With MACE-MPA-0 (machine-learned potential), we obtain for Fe2PtNi (R3m, #160) (remark: without LO-TO splitting) a highest optical phonon frequency at Γ of 241 1/cm. With PET-OMAD-S (machine-learned potential), we obtain for AgCuCl2 (P3m1, #156) (remark: without LO-TO splitting) a highest optical phonon frequency at Γ of 272 1/cm. With SevenNet-0 (machine-learned potential), we obtain for Hg3S2Te (P3m1, #156) (remark: without LO-TO splitting) a highest optical phonon frequency at Γ of 251 1/cm. With GFN1-xTB (tight binding), we obtain for titanium disulfide (P-3m1, #164) (ε_biax = +3% in the (0001) plane, all other strains zero) (remark: doubtful: it relaxed to a cell whose proportions differ from the given one's by over 8%; without LO-TO splitting) a highest optical phonon frequency at Γ of 297 1/cm. Calculations on an ultrathin sheet of gallium selenide (biaxial strain ε∥ = +2.25%) with PET-OMat-S (machine-learned potential) (remark: without LO-TO splitting) yield a highest optical phonon frequency at Γ of 282 1/cm. In the lab, unstrained Al2O3 (corundum, R-3c) shows a highest zone-centre phonon of 751 cm⁻¹ (ceramic, Raman backscattering). With DFT-PBEsol, we obtain for aluminum oxide (R3m, #160) ((0001) biaxial strain, ε = -3%) (remark: without LO-TO splitting) a highest optical phonon frequency at Γ of 977 1/cm. Experimentally, GaAs (P63mc) has a highest zone-centre phonon of 267 cm⁻¹ (nanostructure, Raman scattering at room temperature). With DFT-PBEsol, we obtain for WZ gallium arsenide ((10-10) biaxial strain, ε = +1%) (remark: without LO-TO splitting) a highest optical phonon frequency at Γ of 260 1/cm. With GFN1-xTB (tight binding), we obtain for ordered MoS1.5Se0.5 (P3m1, #156) (ε_[1-100] = -3%, uniaxial) (remark: doubtful: it relaxed to a cell whose proportions differ from the given one's by over 8%; without LO-TO splitting) a highest optical phonon frequency at Γ of 405 1/cm. Calculations on Ba2SbVO6 (Amm2, #38) with DFT-PBE (remark: without LO-TO splitting) yield a highest optical phonon frequency at Γ of 823 1/cm. With PET-OMat-S (machine-learned potential), we obtain for ordered Sn0.5Ge0.1Si0.4 (Imm2, #44) (remark: without LO-TO splitting) a highest optical phonon frequency at Γ of 359 1/cm. With PET-MAD-S 1.6 (machine-learned potential), we obtain for cubic perovskite BaMoO3 (P = 20 GPa) (remark: without LO-TO splitting) a highest optical phonon frequency at Γ of 679 1/cm. Calculations on Li2CuIn (Fm-3m, #225) with DFT-PBE (remark: without LO-TO splitting) yield a highest optical phonon frequency at Γ of 398 1/cm.